Calculated properties

Compound	Space group	Case	Theory	Remark	Result	experiment
Pd5Mn2Sb	I4/mmm	-	HSE06	not the ground state	net moment 1.2 μB per atom	-
Ba2TlNbO6	R-3	+1.6% uniaxial strain along [0001]	PBEsol	doubtful	hole mass (harmonic mean over directions) 0.764 m_e	-
barium strontium gold silicide (BaSrAu2Si2)	P-6m2	-	PET-OMAD-S (machine-learned potential)	-	volume 25 Å³ per atom	-
C6H7NTe3	P21/m	-	HSE06+D3	-	volume 15 Å³ per atom	-
intermetallic La3Mg5ScGa6	F222	-	PBEsol	-	density of states within about 0.4 eV of the Fermi level 0.565 states/eV per atom	-
intermetallic Mn4Pt2LiCu	C222	-	SevenNet-l3i5 (machine-learned potential)	-	volume 13 Å³ per atom	-
BCCr4	I422	biaxial ε_∥ = +0.8%, (001) plane	M11-L	-	density of states within about 0.2 eV of the Fermi level 0.743 states/eV per atom	-
RuCrSb2	Pmc21	spins parallel	WC	-	calculated band gap 0.0 eV	-
zirconium platinum phosphide (Zr3Pt4P4)	I-42m	-	r2SCAN	-	density 9.145 g/cm³; mean distance to the nearest neighbour 2.559 Å; lattice constant a 6.024 Å; lattice constant c 11.79 Å; mean distance from the P site to its first shell of neighbours 2.720 Å	-
barium indium oxide (Ba3In2O6)	I4/mmm	biaxial ε_∥ = -1.6%, (001) plane	r2SCAN	-	strain normal to the (001) plane 1.228 %	-
Al3AsIn2P4	R3m	-	r2SCAN	-	calculated smallest direct gap 1.636 eV	-
O15Sb3Sr5Ta	P3m1	-	TPSSh	-	calculated band gap 2.4 eV	-
tantalum tin sulfide (TaSn2S6)	R-3	+2.25% shear deformation between [11-20] and [0001]	HSE12s	-	calculated band gap 0.0 eV	-
C6Cl2N2S4	P2_1/c	P = 4 GPa	r2SCAN+D3(BJ)	without LO-TO splitting	top optical phonon 1582 cm⁻¹	-
intermetallic PuGa3	Pm-3m	-	PBEsol	-	longitudinal speed of sound in a polycrystal 4.064 km/s; transverse speed of sound in a polycrystal 2.440 km/s; elastic Debye temperature 304.2 K	-
WSBr4	P-1	at 1 GPa	PET-OMAD-S+D3(BJ) (machine-learned potential)	-	volume 25 Å³ per atom	WSBr4 (P21/c) at ambient pressure: volume 29.21 Å³/atom (diffraction)